DFT results

r2SCAN-L gives CoRuSi in P4/nmm a net magnetization of 0.39 μ_B/atom.

DFT (r2SCAN) predicts that Al2Ru2Ce2C in C2/m ([100] axis strained uniaxially by -0.5%) (remark: doubtful: the run may have ended in a false, metastable or unconverged electronic or spin state) has a net magnetization of 0.24 μ_B/atom.

MS-PBEl predicts that MnCaBaO4 in I4mm has a net magnetization of 0.00 μ_B/atom.

BEEF-vdW predicts that CoRh5 in P-3m1 has a net magnetization of 0.33 μ_B/atom.

DFT (r2SCAN) predicts that TiMoTaO6 in P-31c has a net magnetization of 0.33 μ_B/atom.

DFT (r2SCAN) gives NbCrTi4Si2C8 in Pm a net magnetization of 0.18 μ_B/atom.

DFT (r2SCAN) predicts that NiCuPt in Imma (at 4.5 GPa) has a net magnetization of 0.26 μ_B/atom.

r2SCAN-L gives Pt3V2S4Se6 in P3m1 a net magnetization of 0.16 μ_B/atom.

PBEsol+SOC predicts that alpha-Co in P6_3/mmc has a net magnetization of 1.54 μ_B/atom. As measured, it has a saturation moment per atom of 1.716 μB (saturation value at 0 K).

DFT-PBEsol gives CuMn7O8 in P4/mmm (cell parameters taken from Mg7CuO8) a net magnetization of 1.84 μ_B/atom.

vdW-DF2 gives Al4Pt2V in R-3m (remark: not the ground state) a net magnetization of 0.00 μ_B/atom.

HSE06+D3(BJ) predicts that TiBrI2 in Ama2 (+3% axial strain along [010] at fixed cross-section) has a net magnetization of 0.25 μ_B/atom.

DFT (r2SCAN) predicts that Ti4CoIr8Al3 in P4/mmm (at 8 GPa) has a net magnetization of 0.18 μ_B/atom.

hybrid DFT (HSE06) predicts that MnNaAs2 in I4/mmm (under an applied pressure of 1.5 GPa) has a net magnetization of 0.00 μ_B/atom.

r2SCAN+SOC predicts that SnCrSrCdO6 in F-43m has a net magnetization of 0.20 μ_B/atom.

MS-PBEl predicts that Mg2Fe3Ga in R-3m has a net magnetization of 1.14 μ_B/atom.

hybrid DFT (HSE06) predicts that LiLa2FeO6 in R-3 (-3% biaxial strain in the (11-20) plane, other dimensions held) (remark: not the ground state) has a net magnetization of 0.30 μ_B/atom.

hybrid DFT (HSE06) gives VZrSi in P-62m (cell parameters taken from ZrTiSi) a net magnetization of 0.70 μ_B/atom.

DFT-PBEsol gives Au4V in C2/m ((100) biaxial strain, ε∥ = +3%, ε⊥ = 0) a net magnetization of 0.00 μ_B/atom. Experimentally, unstrained Au4V (I4/m) has a saturation moment per atom of 0.2 μB (approximate, one of several experimental values).

DFT (r2SCAN) predicts that Co8Fe2WNb in P-4m2 ((100) biaxial strain, ε∥ = +2.25%, ε⊥ = 0) has a net magnetization of 1.40 μ_B/atom.

DFT (r2SCAN) gives Fe5Pt6Mn in Cmmm a net magnetization of 1.86 μ_B/atom.

DFT (LDA) predicts that A-site-ordered spinel Cr4InCuSe8 (noncoplanar tetrahedral spin state) has a net magnetization of 0.00 μ_B/atom.

DFT (r2SCAN) gives Sr2MnNbO6 in Fm-3m (started as I4/mmm) a net magnetization of 0.40 μ_B/atom.

LAK predicts that spinel Cr2CuSe4 ([111] axis strained uniaxially by -2.25%) has a net magnetization of 0.75 μ_B/atom. Experiment gives unstrained Cr2CuSe4 (Fd-3m) a saturation moment per atom of 0.7243 μB (single crystal, saturation magnetization).